{"compound": "Pt4ZnAlSi", "space_group": "P4/mmm, tetragonal", "method": "a learned potential, on a structure that the potential relaxed and DFT didn't", "MLIP-relaxed volume (no DFT relaxation) [Å³ per atom]": 14.58, "MLIP formation energy (MLIP-relaxed structure, no DFT relaxation) [eV atom⁻¹]": -0.684, "MLIP energy above competing phases (MLIP-relaxed structure, no DFT relaxation) [meV per atom]": 87}
{"compound": "CsPt2P2", "space_group": "I4/mmm, tetragonal", "method": "a learned potential, on a structure that the potential relaxed and DFT didn't", "MLIP-relaxed volume (no DFT relaxation) [Å³ per atom]": 23.32, "MLIP formation energy (MLIP-relaxed structure, no DFT relaxation) [eV atom⁻¹]": -0.427, "MLIP energy above competing phases (MLIP-relaxed structure, no DFT relaxation) [meV per atom]": 160}
{"compound": "BaIn4Te", "space_group": "Cmmm, orthorhombic", "method": "a learned potential, on a structure that the potential relaxed and DFT didn't", "MLIP-relaxed volume (no DFT relaxation) [Å³ per atom]": 31.62, "MLIP formation energy (MLIP-relaxed structure, no DFT relaxation) [eV atom⁻¹]": -0.638, "MLIP energy above competing phases (MLIP-relaxed structure, no DFT relaxation) [meV per atom]": 60}
{"compound": "Sc2Mo4Ge3B6", "space_group": "R-3m", "method": "a learned potential, on a structure that the potential relaxed and DFT didn't", "MLIP-relaxed volume (no DFT relaxation) [Å³ per atom]": 12.05, "MLIP formation energy (MLIP-relaxed structure, no DFT relaxation) [eV atom⁻¹]": -0.491, "MLIP energy above competing phases (MLIP-relaxed structure, no DFT relaxation) [meV per atom]": 115}
{"compound": "Nb2O5", "space_group": "P2/m, monoclinic", "method": "a learned potential, on a structure that the potential relaxed and DFT didn't", "MLIP-relaxed volume (no DFT relaxation) [Å³ per atom]": 12.05, "MLIP formation energy (MLIP-relaxed structure, no DFT relaxation) [eV atom⁻¹]": -2.811, "MLIP energy above competing phases (MLIP-relaxed structure, no DFT relaxation) [meV per atom]": 45, "experiment": "Nb2O5 (C2/c): volume = 11.91 Å³/atom (diffraction); Nb2O5 (phase not stated): formation enthalpy = -2.815 eV/atom (298 K)"}
{"compound": "KHf3AuBi4", "space_group": "P3m1, trigonal", "method": "a learned potential, on a structure that the potential relaxed and DFT didn't", "MLIP-relaxed volume (no DFT relaxation) [Å³ per atom]": 28.37, "MLIP formation energy (MLIP-relaxed structure, no DFT relaxation) [eV atom⁻¹]": -0.205, "MLIP energy above competing phases (MLIP-relaxed structure, no DFT relaxation) [meV per atom]": 182}
{"compound": "GeSb2O6", "space_group": "P312, trigonal", "method": "a learned potential, on a structure that the potential relaxed and DFT didn't", "MLIP-relaxed volume (no DFT relaxation) [Å³ per atom]": 12.10, "MLIP formation energy (MLIP-relaxed structure, no DFT relaxation) [eV atom⁻¹]": -1.631, "MLIP energy above competing phases (MLIP-relaxed structure, no DFT relaxation) [meV per atom]": 105}
{"compound": "La3CdC", "space_group": "Pm-3m, cubic", "method": "a learned potential, on a structure that the potential relaxed and DFT didn't", "MLIP-relaxed volume (no DFT relaxation) [Å³ per atom]": 28.32, "MLIP formation energy (MLIP-relaxed structure, no DFT relaxation) [eV atom⁻¹]": -0.192, "MLIP energy above competing phases (MLIP-relaxed structure, no DFT relaxation) [meV per atom]": 49}